DFT results

With PET-MAD-S 1.6+D3(BJ) (machine-learned potential), we obtain for AuBiF4 in Cmmm a volume per atom of 18.9 Å^3/atom.
Calculations on Ga4InN6Y in Cm with revPBE yield an electron effective mass of 0.15 m_0.
With PET-OMat-S (machine-learned potential), we obtain for AlCoNi2 in R-3m a bulk modulus B_0 of 168 GPa.
Calculations on ordered Mg0.5Zn0.5WO4 in P2 (biaxial ε_∥ = -2%, (001) plane) with GGA-PBEsol yield an electron effective mass of 2.04 m_0.
With GGA-PBEsol, we obtain for Mn3Sn2V3 in Pm (+1% uniaxial deformation along [010]) (remark: doubtful) a computed bandgap energy of 0.00 eV.
With PET-OMAD-S (machine-learned potential), we obtain for ordered BaZr0.5Ti0.5O3 in Fm-3m (-1.5% uniaxial deformation along [110]) a strain energy of 2.354 meV per atom and a uniaxial stress (+ tensile, − compressive) of -3.757 GPa.
With GGA-PBE, we obtain for hexavanadium tridecaoxide in C2/m (-1.5% biaxial strain parallel to (001), zero out-of-plane strain) an average nearest-neighbour interatomic distance of 1.749 Å, a shortest O–X distance (X in the first shell) of 1.640 Å and a longest O–X distance (X = first-shell neighbor) of 2.071 Å.
Calculations on YI in P-3m1 with r²SCAN+D3(BJ) (remark: without LO-TO splitting) yield an ω_max(Γ) of 202 cm^-1.
With PBE+D3(BJ), we obtain for ordered Cd0.5Zn0.5SnO2 in P4mm a lattice parameter along the a axis of 3.929 Å, a cell length c of 8.805 Å, a volumetric mass density of 5.855 g/cm³ and an average nearest-neighbour interatomic distance of 2.155 Å.
Calculations on magnesium tin nitride in P3m1 with GGA-PBEsol yield a volume per atom of 14.0 Å^3/atom.
Measurements on Cu (Fm-3m) find a C44 of 75 GPa (from elastic measurements), a Poisson's ratio of 0.343 (rolled), a longitudinal speed of sound of 5.01 km/s (approximate), a transverse speed of sound of 2270 m/s, or 2.27 km/s (298 K, rolled) and a Debye temperature of 343 K (compiled low-temperature limit). Calculations on fcc copper with GGA-PBEsol yield an elastic stiffness c44 of 91.69 GPa, a ν_H of 0.342, a polycrystalline longitudinal sound velocity of 5.142 km/s, a transverse elastic wave velocity in the polycrystal of 2.519 km/s and an elastic Debye temperature θ_D of 373.9 K.
Measurements on AlAs (F-43m) find a volume of 22.67 Å³/atom (diffraction). Calculations on aluminum arsenide in P63/mmc with PET-MAD-S 1.6 (machine-learned potential) yield a volume per atom of 22.0 Å^3/atom.